Calculated properties

formula	symmetry	case	observed	method	remark	V/N [Å^3/atom]
monoclinic SiCO$_{4}$	P2	-3.6% biaxial strain in the (010) plane	-	CHGNet 0.3.0 (machine-learned potential)	-	9.5
tetragonal SrTiO$_{3}$	I4/mcm	-2.4% biaxial strain in the (001) plane	unstrained SrTiO3 (I4/mcm): volume = 11.84 Å³/atom (diffraction)	DFT (PBE)	-	11.9
rhombohedral vanadium tungsten nitride (VW$_{2}$N$_{3}$)	R32	-1.2% biaxial strain in the (0001) plane	-	DFT-LDA	-	9.3
orthorhombic hafnium tin oxide (Hf$_{3}$SnO$_{8}$)	Cmmm	-	-	r2SCAN meta-GGA	-	10.7
orthorhombic Sb$_{2}$Se$_{3}$	Pnma	-3% uniaxial strain along [001]	unstrained Sb2Se3 (Pnma): volume = 26.92 Å³/atom (diffraction)	PET-OMat-S+D3(BJ) (machine-learned potential)	-	26.1
monoclinic SnZnSeTe	Pm	-	-	rVV10	-	30.1
rhombohedral Mn-Os-Pt-Ga compound MnOsPtGa	R3m	+3% uniaxial strain along [0001]	-	PET-OMat-S (machine-learned potential)	-	14.6
SiC	P63/mmc	-	SiC (R3m): volume = 10.33 Å³/atom (diffraction)	DFT-LDA	-	8.2
CrFeO3	R3c	-	-	DFT (PBE)	-	9.9
monoclinic HfO$_{2}$	P2$_{1}$/c	-	volume = 11.53 Å³/atom (diffraction)	DFT-LDA	-	11.0
tetragonal calcium manganese silicide (CaMnSi)	P4/nmm	-	volume = 20.82 Å³/atom (diffraction)	MACE-MPA-0 (machine-learned potential)	doubtful: it relaxed to a cell whose proportions differ from the given one's by over 8%	20.7
wurtzite GaN	P6$_{3}$mc	-	volume = 11.52 Å³/atom (diffraction)	r2SCAN meta-GGA	-	11.7
cubic calcium silicide (CaSi$_{2}$)	P4$_{1}$32	-	CaSi2 (P-3m1): volume = 22.25 Å³/atom (diffraction)	PET-OMat-S (machine-learned potential)	-	21.6
monoclinic Zr$_{3}$Si$_{2}$O$_{10}$	C2/m	-	-	MACE-MPA-0 (machine-learned potential)	-	12.2
hexagonal Ti-Nb compound Ti$_{9}$Nb	P$\bar{6}$m2	at 20 GPa	-	r2SCAN meta-GGA	-	15.3
1T-SnSe$_{2}$	P$\bar{3}$m1	-	volume = 25.73 Å³/atom (diffraction)	PBE+D3(BJ)	-	25.6